NiAgIn₄ (I422) by SevenNet-0 (machine-learned potential) => single-crystal elastic constant C11 64.74 GPa, single-crystal elastic constant C12 56.64 GPa, single-crystal elastic constant C13 50.37 GPa, single-crystal elastic constant C33 69.98 GPa, single-crystal elastic constant C44 -1.48 GPa
AgPd₂AuSn₂ (P-3m1) by SevenNet-0 (machine-learned potential) => single-crystal elastic constant C11 96.56 GPa, single-crystal elastic constant C12 99.88 GPa, single-crystal elastic constant C13 83.36 GPa, single-crystal elastic constant C33 140.4 GPa, single-crystal elastic constant C44 -1.59 GPa
CaZrO₃ (P3m1) by MACE-MPA-0 (machine-learned potential) => single-crystal elastic constant C11 205.9 GPa, single-crystal elastic constant C12 185.7 GPa, single-crystal elastic constant C13 97.45 GPa, single-crystal elastic constant C33 183.0 GPa, single-crystal elastic constant C44 72.91 GPa
CaWO₄ (I4₁/a) by LDA => single-crystal elastic constant C11 163.7 GPa, single-crystal elastic constant C12 86.94 GPa, single-crystal elastic constant C13 52.56 GPa, single-crystal elastic constant C33 148.4 GPa, single-crystal elastic constant C44 31.12 GPa [experiment: C11 = 150.6 GPa (4.2 K, ultrasound velocities), C12 = 63.5 GPa (300 K, ultrasound velocities), C13 = 39.2 GPa (tetragonal, single crystal, 298 K), C33 = 128 GPa (single crystal, 293 K), C44 = 33.61 GPa (300 K, ultrasound velocities)]
body-centered cubic Ag by PBEsol => single-crystal elastic constant C11 110.4 GPa, single-crystal elastic constant C12 120.8 GPa, single-crystal elastic constant C44 68.67 GPa, max. Γ phonon freq. (computed cell) 167.5 cm^-1
RuCuAl4 (I422) by PBEsol (remark: doubtful: the cell is unstable against strain in DFT) => single-crystal elastic constant C11 138.3 GPa, single-crystal elastic constant C12 155.4 GPa, single-crystal elastic constant C13 63.38 GPa, single-crystal elastic constant C33 177.3 GPa, single-crystal elastic constant C44 41.38 GPa
Mg₃PbO₄ (I4mm) by PBE+D3(BJ) (remark: doubtful: the cell is unstable against strain in DFT) => single-crystal elastic constant C11 240.5 GPa, single-crystal elastic constant C12 11.98 GPa, single-crystal elastic constant C13 3.30 GPa, single-crystal elastic constant C33 21.07 GPa, single-crystal elastic constant C44 0.51 GPa
Pb₂SnSSe₂ (P3m1) by PBE (remark: doubtful: the cell is unstable against strain in DFT) => single-crystal elastic constant C11 66.65 GPa, single-crystal elastic constant C12 34.02 GPa, single-crystal elastic constant C13 25.31 GPa, single-crystal elastic constant C33 45.75 GPa, single-crystal elastic constant C44 -28.07 GPa
RbKTl₄Bi₂ (R-3m) by PBEsol (remark: doubtful) => single-crystal elastic constant C11 38.26 GPa, single-crystal elastic constant C12 25.79 GPa, single-crystal elastic constant C13 20.86 GPa, single-crystal elastic constant C33 43.44 GPa, single-crystal elastic constant C44 2.16 GPa
KLiTaNbO₆ (R3) by MACE-MPA-0+D3(BJ) (machine-learned potential) => single-crystal elastic constant C11 155.8 GPa, single-crystal elastic constant C12 28.39 GPa, single-crystal elastic constant C13 43.65 GPa, single-crystal elastic constant C33 206.1 GPa, single-crystal elastic constant C44 -17.94 GPa, max. Γ phonon freq. (computed cell) 900.6 cm^-1
alpha-Sr by LDA (remark: doubtful: differences from other cells or methods may come from unequal k-meshes, smearings or other settings) => single-crystal elastic constant C11 21.60 GPa, single-crystal elastic constant C12 24.53 GPa, single-crystal elastic constant C44 19.06 GPa [experiment: C11 = 14.7 GPa (single crystal, 298 K), C12 = 9.9 GPa (single crystal, 298 K), C44 = 9.9 GPa (from measured phonon spectra)]
PbSiN₂ (P3m1) by PET-OMat-S+D3(BJ) (machine-learned potential) (remark: doubtful: the cell is unstable against strain in DFT) => single-crystal elastic constant C11 260.0 GPa, single-crystal elastic constant C12 77.51 GPa, single-crystal elastic constant C13 1.22 GPa, single-crystal elastic constant C33 63.18 GPa, single-crystal elastic constant C44 -10.00 GPa
Cd3Ag5Zn8 (Pm-3m) by PET-OMat-S (machine-learned potential) => single-crystal elastic constant C11 73.83 GPa, single-crystal elastic constant C12 75.01 GPa, single-crystal elastic constant C44 38.89 GPa, max. Γ phonon freq. (computed cell) 168.6 cm^-1
Au2InSnSb2 (R3m) by MACE-MPA-0 (machine-learned potential) (remark: doubtful: it relaxed to a cell whose proportions differ from the given one's by over 8%) => single-crystal elastic constant C11 70.03 GPa, single-crystal elastic constant C12 61.26 GPa, single-crystal elastic constant C13 63.31 GPa, single-crystal elastic constant C33 74.38 GPa, single-crystal elastic constant C44 12.48 GPa
LiSbSe2 (P4/nmm) by MACE-MPA-0+D3(BJ) (machine-learned potential) (remark: doubtful: the cell is unstable against strain in DFT) => single-crystal elastic constant C11 83.37 GPa, single-crystal elastic constant C12 49.93 GPa, single-crystal elastic constant C13 13.46 GPa, single-crystal elastic constant C33 59.35 GPa, single-crystal elastic constant C44 -15.48 GPa
Ag₂CuAl (I-4m2) by PET-OMat-S (machine-learned potential) => single-crystal elastic constant C11 110.7 GPa, single-crystal elastic constant C12 116.3 GPa, single-crystal elastic constant C13 86.23 GPa, single-crystal elastic constant C33 137.0 GPa, single-crystal elastic constant C44 42.90 GPa